Simulation summary

Crystal; Space group; Case; Method; Remark; Result; experiment
Cu2Ni3Ge2; R-3m; (10-11) surface, 10.1 Å film; DFT (r2SCAN); -; surface formation energy 1.9 J/m²; -
Li2Ba2SbBi; P-6m2; -; DFT-PBEsol; without LO-TO splitting; maximum zone-center phonon frequency (no LO-TO splitting) 331 1/cm; -
IrRhB2O6; R-3; Pt_{Ir}, 1 out of 4; BLYP; doubtful: it includes the strain energy of another functional's geometry; energy of substitution 1.3 eV; -
BaLa5Sb6; C2/m; Hf substituting for La (site 3 of 3), 1 in 15; r2SCAN+SOC; -; density of states N(E) averaged over approximately E_F ± 0.4 eV 0.350 states/eV per atom; -
Pt2LaB2C; I4/mmm; -; DFT (r2SCAN); -; "lattice constant a 3.880 Å; c 10.77 Å"; a = 3.868 Å
Ca2GeP2; Cmc2_1; (100) surface plane, 5.7 Å thick layer; hybrid DFT (HSE06); doubtful: it includes the strain energy of another functional's geometry; surface formation energy 0.8 J/m²; -
NbTa2N3; Amm2; O_{N} (next to 6 Ta), 16.7% O substitution; DFT (LDA); -; density of states N(E) averaged over approximately E_F ± 0.4 eV 0.292 states/eV per atom; -
Mg2PdAu8; C2/m; -; r2SCAN+rVV10; doubtful: it includes the strain energy of another functional's geometry; formation energy -0.3 eV atom⁻¹; -
Pd2AgSe4; I41/amd; -; DFT (LDA); -; density of states N(E) averaged over approximately E_F ± 0.4 eV 0.474 states/eV per atom; -
Ga3TeSeS; -; atomically thin sheet; HISS+SOC; doubtful; CBM depth below vacuum 3.3 eV; -
In2S3; Fddd; (010) surface, 8.0 Å film; DFT (r2SCAN); -; CBM depth below vacuum 4.9 eV; -
SrZn11; I41/amd; Ag substituting for Zn (site 3 of 3), 1 in 22; DFT-PBEsol; -; density of states N(E) averaged over approximately E_F ± 0.4 eV 0.205 states/eV per atom; -
CuFeSb; R3m; (11-20) surface, 6.1 Å film; DFT-PBEsol; doubtful: the cells may differ in a second way, such as a distortion that only some of them made, so their differences needn't come from the stated change; surface formation energy 1.0 J/m²; -
Hg4MgO5; I4/m; -; vdW-DF-C09; doubtful: it includes the strain energy of another functional's geometry; formation energy -1.2 eV atom⁻¹; -
Pt2Ru5; Immm; -; DFT (r2SCAN); -; mean atomic volume 14 Å3/atom; -
AlZn2Y3Mg3; P-62m; -; DFT (r2SCAN); -; mean atomic volume 23 Å3/atom; -
Al4NiCo2Rh; R-3m; (10-10) surface plane, 3.5 Å thick layer; hybrid DFT (HSE06); -; net spin moment 0.4 μB per atom; -
InNbTa; I4mm; (100) surface plane, 8.7 Å thick layer; N12; -; E_vac − E_F 3.5 eV; -
Hf4S2Se5Te; P3m1; neutral Se-on-S antisite (site 2 of 2), 48-atom cell, from the pure elements; r2SCAN+D3(BJ); -; defect formation enthalpy ΔH_f 0.5 eV; -
Ni12Pd2PtFe; Pmm2; neutral Pt_{Ni} (site 4 of 8), 32 atoms per supercell; r2SCAN+rVV10; -; "density of states N(E) averaged over approximately E_F ± 0.4 eV 1.119 states/eV per atom; spin polarization P close to the Fermi level -73.47 %; highest spin moment of any atom 3.236 μ_B"; -
GeP; P-3m1; atomically thin sheet, 3-layer; HSE06+D3(BJ); -; ionization potential 4.7 eV; -
K2IBr3; C2/m; -; DFT (r2SCAN); -; formation energy -1.5 eV atom⁻¹; -
RhCaN; P4_2/mmc; Ga_{Rh}, 1 out of 8; r2SCAN+SOC; -; energy of substitution 0.4 eV; -
V4WRu; Cmmm; (100) surface, 8.4 Å film; hybrid DFT (HSE06); -; calculated band gap 0.0 eV; -